Computed values

## RhNiAgIn3 [No. 38], (001)-plane biaxial strain: +2%
PBEsol results
calculated VBM–CBM gap: 0.0 eV

## Ga5P2AsSb2 [No. 160]
GAM results
calculated VBM–CBM gap: 0.0 eV

## A15 V3Pd [Pm-3n], +1.5% uniaxial strain along [111], other dimensions held
mBEEF results
calculated VBM–CBM gap: 0.0 eV
measured: unstrained V3Pd (A15, Pm-3n): band gap = 0 eV (a metal, no gap)

## Rb2KCrI6 [No. 164]
PBEsol+DMFT results
calculated VBM–CBM gap: 1.6 eV

## CaNiF6 [No. 148], (11-20)-plane biaxial strain: +3.6%
HSE06 results
calculated VBM–CBM gap: 4.3 eV

## Ti3AsO2 [No. 164]
HSE06 results
calculated VBM–CBM gap: 0.0 eV

## CoPtNi3Al3 [No. 99]
PBEsol results
calculated VBM–CBM gap: 0.0 eV

## WReTe4 [No. 59]
TM results
calculated VBM–CBM gap: 0.0 eV

## Mg4Sn3S7 [No. 44], under 0.5 GPa
r2SCANh results
calculated VBM–CBM gap: 0.7 eV

## LuVO3 perovskite, under 15 GPa
PBEsol results
calculated VBM–CBM gap: 0.0 eV

## AlCrRh4Ga2 [No. 123], under 9 GPa
HSE06 results
calculated VBM–CBM gap: 0.0 eV

## Co6PtNi [No. 12], +2.4% [100] uniaxial strain
HISS results
calculated VBM–CBM gap: 0.0 eV

## LaAlGe [No. 187]
r2SCAN results
calculated VBM–CBM gap: 0.0 eV
measured: LaAlGe (body-centred tetragonal, LaPtSi type, I41md): band gap = 0 eV (metallic, no gap)

## C10H10Cl2CdN6O2 [No. 2], under 3 GPa
r2SCAN+D3(BJ) results
calculated VBM–CBM gap: 2.6 eV

## SrFe2Se4 [I4/m], +1.6% biaxial strain in the (001) plane
v2-sregTM results
calculated VBM–CBM gap: 0.0 eV

## Pd2CuSn [P4/mmm], at 6 GPa
r2SCAN results
calculated VBM–CBM gap: 0.0 eV

## CrRu6Sn [No. 123]
rVV10 results
calculated VBM–CBM gap: 0.0 eV

## CO2 phase III, under 4 GPa
DD-RSH-CAM results
calculated VBM–CBM gap: 11.9 eV

## FeTeCl7 [No. 1]
TASK results
calculated VBM–CBM gap: 2.4 eV

## FeCo3 [P4/mmm]
PBEsol results
remark: not the ground state
calculated VBM–CBM gap: 0.0 eV

## MnPd2Sn [Fm-3m]
HSE06 results
calculated VBM–CBM gap: 0.0 eV

## Sr2RuAuZn6 [No. 12]
HSE12s results
remark: doubtful
calculated VBM–CBM gap: 0.0 eV

## MnFe3Co2Pt4 [Pmm2]
r2SCAN results
calculated VBM–CBM gap: 0.0 eV

## Heusler TiNi2Ga
PBEsol+DMFT results
calculated VBM–CBM gap: 0.0 eV